In the lab, Ti2ZrO6 (srilankite, Pbcn) shows a density of 4.77 g/cm³. When Ti₂ZrO₆ [P1, #1] is calculated with DFT (r2SCAN), the calculated density is 4.79 g/cc, the energy above the lowest-energy combination of other phases is 32 meV atom⁻¹ and the E_coh is 7.00 eV per atom.
We ran the study of doping limits (r2SCAN, against HSE06's band edges) on double perovskite MoMgBa₂O₆ and found that its p-type dopability limit above the valence band edge is 1.14 eV, its n-type pinning energy below the CBM is -0.73 eV and its minimum of the electron and hole doping limits is -0.73 eV.
We ran HSE06+D3 on InAsS₃ [Cmc2₁, #36] and found that its magnetization M is 0.00 μ_B/atom.
When the (111) surface of TaNbW [Fmm2] is calculated with DFT (r2SCAN), the surface energy is 3.02 J/m2.
We ran HSEsol on Al₈In₃AcSb₁₂ [P1, #1] and found that its heat of formation is -0.26 eV per atom.
We ran r2SCAN, against HSE06's band edges on substitutional K on the Ra site (KRa) in Ra₃Te₂O₉ [P6₃/mmc, #194] and found that its deepest defect energy level (above the VBM or below the CBM, whichever is closer) is 0.93 eV and its dopant acceptor ionization energy E_A − E_V is 0.93 eV.
Measurements on HfSrO3 (Pnma) find a band gap of 6.1 eV (film, spectroscopic ellipsometry). When orthorhombic perovskite HfSrO₃ [Pnma, #62] is calculated with DFT (r2SCAN), the calculated bandgap is 4.77 eV.
When Sr₃Ge₂O₇ [I4/mmm, #139] is calculated with hybrid DFT (HSE06), the calculated bandgap is 3.38 eV.
When TiCaSe₂ [R-3m, #166] is calculated with DFT (r2SCAN), the calculated bandgap is 0.22 eV.
When AlIn₇As₈ [F-43m, #216] is calculated with DFT (r2SCAN), the r2SCAN electronic dielectric constant is 11.97.
When Sr₆CaZrB₆O₁₈ [R-3, #148] is calculated with G0W0@r2SCAN, the calculated G₀W₀ quasiparticle band gap is 7.40 eV.
We ran r2SCAN+rVV10 on Ca35PtN12Te18 [P1] and found that its calculated density is 4.19 g/cc, its energy above the lowest-energy combination of other phases is 42 meV atom⁻¹ and its E_coh is 4.34 eV per atom.
We ran the study of a defect in HSE06 (with r2SCAN's lattice and size correction) on a Na interstitial (Naᵢ) in TiPb₃O₅ [P2₁, #4] and found that its donor level below the CBM (HSE06) is 0.87 eV, its E_A − E_VBM of the defect (HSE06) is 2.71 eV and its HSE06 depth of the defect's deepest level from the nearer band edge is 0.87 eV.
We ran DFT (r2SCAN) on a neutral O vacancy in K4Be3O5 [C2/c] (O-rich) and found that its formation energy is 6.51 eV.
We ran DFT (r2SCAN) on Al₂MgO₄ spinel [Fd-3m, #227] and found that its self-trapped hole level depth is 2.09 eV and its self-trapped hole (STH) binding energy is 0.672 eV.
When Ni₄CuLa₅Sr₅O₂₀ [P1, #1] is calculated with r2SCAN+U, the volume is 13.1 A^3/atom.
When Lu₄Ra₃O₉ [R-3, #148] is calculated with hybrid DFT (HSE06), the calculated min. direct gap is 4.62 eV.
When the (121) perovskite ScGdO₃ surface is calculated with DFT (r2SCAN), the surface energy is 1.34 J/m2.
We ran DFT (r2SCAN) on Bi₂HgPu [P4/nmm, #129] and found that its highest magnetic moment on any atom is 5.32 μB, its spontaneous magnetization is 0.00 T, its unsigned degree of spin polarisation at E_F is 0.00 % and its FM stabilisation energy against the most favourable competing order is -16 meV per magnetic atom.
When 1T-TiSe2 [P-3m1] is calculated with r2SCAN+rVV10, the energy barrier for interlayer sliding is 3.14 meV/Å² and the interlayer sliding barrier (at the harder gap if there are two) is 3.14 meV/Å².
We ran DFT (r2SCAN) on the (100) Ca₃SbN surface [Pm-3m, #221] (remark: may be polar) and found that its surface energy is 1.04 J/m2.
When the (11-20) Ca₂BaI₆ surface [P-31m, #162] is calculated with DFT (r2SCAN), the surface energy is 0.21 J/m2.
When Zn₂FeGaTi₂P₆O₂₄ [R3, #146] is calculated with r2SCAN+U, the calculated density is 3.56 g/cc and the energy above the lowest-energy combination of other phases is 12 meV atom⁻¹.
When the (10-11) Tb₅Ge₃C surface [P6₃/mcm, #193] is calculated with DFT (r2SCAN) (remark: perhaps lowered by a distortion), the surface energy is 1.07 J/m2.
When TiZrCa₂Si₂O₁₀ [P-1, #2] is calculated with r2SCAN+rVV10, the heat of formation is -3.43 eV per atom.
We ran constrained RPA (on r2SCAN's bands without spin) on V₃SeCl₇ [P3m1, #156] (bands: r2scan) and found that its partially screened Coulomb interaction U of the frontier d bands (cRPA) is 3.4 eV, its Hund's exchange J_H of the frontier d bands from constrained RPA is 0.41 eV and its frontier d-band interaction-to-bandwidth ratio U/W (cRPA) is 2.34.
When HfTe₂ [P-3m1, #164] is calculated with vdW-DF3-opt2, the calculated bandgap is 0.00 eV.
We ran r2SCAN+rVV10 on the (10-1) surface of TiTe3 [P21/m] and found that its workfunction is 4.59 eV.
When Ra₄Sb₄Se₁₁ [Pnnm, #58] is calculated with hybrid DFT (HSE06), the calculated bandgap is 1.72 eV.
When CuKSe [P6₃/mmc, #194] is calculated with DFT (r2SCAN), the B_0 is 40 GPa.
When Al₃GaN₄ [Pm, #6] is calculated with HSE06+D3, the volume is 10.4 A^3/atom.
We ran hybrid DFT (HSE06) on Hg₂Rb₃Cl₂F₅ [I4/mmm, #139] and found that its calculated bandgap is 3.00 eV.